DFT results

formula	space group	case	method	remark	result	measured
Cd6S5Se	C2	neutral S vacancy (site 2 of 3), 36-atom cell, from the pure elements	r²SCAN	-	formation energy 3.01 eV	-
Ru4Pd2Ni2Si7Ge	Cm	-	r²SCAN	-	mean distance from Ge to its 6 nearest neighbours 2.489 Å; mean distance from Si to its 6 nearest neighbours 2.445 Å	-
intermetallic YbIr	#221	-	r²SCAN	-	lattice constant a 3.355 Å; density 16.06 g/cm³; mean distance to the nearest neighbour 2.906 Å; shortest distance between two atoms 2.906 Å	a = 3.346 Å (diffraction)
MnFe4	R-3m	Zn substituting for Mn, 1 in 7	GGA-PBEsol	-	lattice constant a 3.938 Å; lattice constant c 12.08 Å; mean distance from the doped site to its 8 nearest neighbours 2.465 Å; change in volume per atom 0.510 %	-
delafossite PdCoO₂	#166	point defect Pt_Pd, 14.3% Pt-doped	r²SCAN	-	lattice constant a 2.825 Å; lattice constant c 17.76 Å; mean distance from the doped site to its 2 nearest neighbours 1.992 Å; change in volume per atom 0.041 %	-
zinc chromium aluminum sulfide ZnCrAlS₄	#74	point defect Pb_Al, sublattice concentration 1/4	PBEsol+SOC	doubtful: the moment doesn't fit the electron count, so bands are partly filled on this k-mesh	net spin moment of the cell 11.11 μB; largest spin moment on one atom 2.772 μB; largest orbital moment on one atom, in size 0.025 μB	-
intermetallic Mn₂Fe₂Co₃	#44	-	MEAM (force field)	-	shear modulus (Hill average) 62.19 GPa; Young's modulus (Hill average) 167.0 GPa; Poisson's ratio (Hill average) 0.343; longitudinal speed of sound in a polycrystal 5.644 km/s; transverse speed of sound in a polycrystal 2.760 km/s; elastic Debye temperature 408.0 K	-
barium magnesium germanide Ba₃MgGe₂	#72	(010) slab, d_slab = 7.7 Å	r²SCAN	-	surface energy 0.43 J/m²	-
intermetallic LiScPdSn	#216	(110) slab, d_slab = 11.4 Å	PET-OMAD-S (machine-learned potential)	-	surface energy 1.17 J/m²	-
Sr₂CuO₂Cl	#166	point defect S_O, sublattice concentration 1/8	N12	doubtful: it includes the strain energy of another functional's geometry	substitution energy 2.36 eV	-
HgGa2Se2	C2/m	(010) surface, 7.5 Å film	LDA	-	ionization energy 4.80 eV	-
intermetallic Ca₂Pd₂Au₃	#12	(100) slab, d_slab = 13.4 Å	GGA-PBEsol	-	surface energy 0.98 J/m²	-
Sc₄C₂F₃	#164	two-dimensional crystal, 2-layer-thick film	HSE06+D3(BJ)	-	density of states within about 0.2 eV of the Fermi level 0.262 states/eV per atom	-
intermetallic Ta₃WMo	#12	(010) slab, d_slab = 6.8 Å	vdW-DF2	doubtful: it includes the strain energy of another functional's geometry	surface energy 2.27 J/m²	-
Be2Y2SiO7	P-421m	neutral Be-on-Si antisite, 48-atom cell, from the pure elements	PET-OMat-S (machine-learned potential)	-	formation energy 5.27 eV	-
Fr2NaTlF6	Fm-3m	-	GGA-PBEsol	-	formation energy -2.43 eV per atom	-